DFT results

r²SCAN run on BaSO₄ (Pnma) finished: volume = 15 Å³ per atom [experiment: volume 14.45 Å³/atom (diffraction)]
r²SCAN run on mercury beryllium telluride HgBeTe₂ (I4̄2d) finished: bulk modulus = 49 GPa
r²SCAN run on γ-Mg₂SiO₄ finished: bulk modulus = 192 GPa [experiment: bulk modulus 183 GPa (spinel, isothermal)]
r²SCAN run on titanium selenide TiSe (Pnma) finished: volume = 18 Å³ per atom [experiment: volume 17.56 Å³/atom (diffraction)]
HSE06 run on TiPdGe (F-43m) finished: net magnetic moment = 0.0 μB per atom
r²SCAN run on (111̄)-oriented Th₂B₂C₃ surface (C2/m) finished: surface energy = 1.0 J/m²
G0W0 with the Wannier-Mott model (from r2SCAN) run on ZnBeTe2 (P-4m2) (remark: with the binding by the Wannier-Mott model) finished: energy of the lowest direct exciton by G0W0 and the Bethe-Salpeter equation = 3.21 eV
r²SCAN run on cubic perovskite PbTiO₃ finished: net magnetic moment = 0.0 μB per atom
r²SCAN run on Ba3As2O6 (P-1) finished: net magnetic moment = 0.0 μB per atom
r²SCAN run on zirconium titanium arsenide ZrTi₃As₄ (P3m1) finished: theoretical band gap = 0.0 eV
r2SCAN+rVV10 run on (110)-oriented Hg₄SeS₃ surface (Pmn2₁) finished: ionization potential = 5.7 eV
r2SCAN+U+rVV10 run on zirconium sulfide ZrS₃ (P2₁/m) finished: volume = 21 Å³ per atom
r²SCAN run on Na₃BeAlSi₂O₈ (P2₁2₁2) finished: formation energy = -2.8 eV per atom
PBEsol run on zirconium lead oxide Zr₅Pb₃O (P6₃/mcm) finished: formation energy = -0.9 eV per atom
r²SCAN run on MgAl10O16 (P2/m) finished: density = 3.67 g/cm³, energy above competing phases = 56 meV/atom, cohesive energy = 6.32 eV/atom
r²SCAN run on strontium gallium oxide Sr₃Ga₂O₆ (Pa3̄), no spin finished: theoretical band gap = 4.0 eV